Computed values

* rhombohedral PbSnSTe [R3m]: PET-OMat-S (machine-learned potential) volume 30.0 A^3/atom
* hexagonal ZnS (zinc sulfide) [P63/mmc]: MACE-MPA-0 (machine-learned potential) volume 16.6 A^3/atom [measured: ZnS (4-layer polytype, P63mc): volume 19.81 Å³/atom (diffraction)]
* monoclinic ordered NiSi0.25Ge0.75 [Cm]: DFT (PBE) volume 13.6 A^3/atom
* Cu2InGaO4 [P-3m1]: DFT (PBE) volume 12.9 A^3/atom
* AlPO4 [I-4], -1.5% biaxial strain in the (001) plane: MACE-MPA-0 (machine-learned potential) volume 16.0 A^3/atom [measured: unstrained AlPO4 (I-4): volume 12.94 Å³/atom (diffraction)]
* monoclinic Mn3NiCu2Al6 [P2/m], at a pressure of 1.5 GPa: DFT (PBE) volume 12.8 A^3/atom
* Cd3ZnSe4 [P21]: DFT (PBEsol) volume 26.6 A^3/atom
* HfZrO4 [P-4m2]: revPBE volume 11.7 A^3/atom